Task: estimate the PET-OMAD-S (machine-learned potential) result for rock-salt rubidium iodide in Fm$\bar{3}$m.
Answer: E$_{form}$ -1.60 eV per atom
In experiments on it, the formation enthalpy is -328 kJ/mol (298 K).

Task: estimate the EAM (force field) result for L12 FeNi$_3$ (+1% uniaxial strain along [001]).
Answer: average volume per atom 10.4 Å3/atom
As measured, unstrained FeNi3 (Pm-3m) has a volume of 11.14 Å³/atom (diffraction).

Q: What does HSEsol give for ordered Cd$_{0.5}$Zn$_{0.5}$S in P3m1 (-1.5% biaxial strain in the (0001) plane)?
A: The computed minimum direct energy gap is 2.166 eV.

Q: What does PBEsol give for Co$_2$NiPt$_3$ in C2/m (-1.5% biaxial strain in the (001) plane)?
A: The maximum first-shell Co–neighbour separation r$_{max}$ is 2.719 Å and the strain perpendicular to the (001) plane is 1.538 %.

Q: What does HSE06@PBE give for BiOBr (bismuth(III) oxybromide) in P4/nmm (on the lattice of BiOCl)?
A: The computed band gap is 3.08 eV.
In experiments on BiOBr (P4/nmm), the optical gap is 2.63 eV (powder, undoped solvothermal microspheres).

Task: estimate the TPSS result for ordered In$_{0.5}$Al$_{0.5}$As$_{0.75}$Sb$_{0.25}$ in Pm.
Answer: computed band gap 0.47 eV

Task: estimate the LAK result for PbSiSn$_2$ in Pmm2 (+0.75% biaxial strain in the (001) plane).
Answer: average volume per atom 35.1 Å3/atom

Task: estimate the vdW-DF2 result for AuLa in Cmcm (remark: doubtful: the pseudopotential, basis or grid may have caused an error).
Answer: lowest zone-center optical phonon frequency (negative if imaginary) 51.59 cm^-1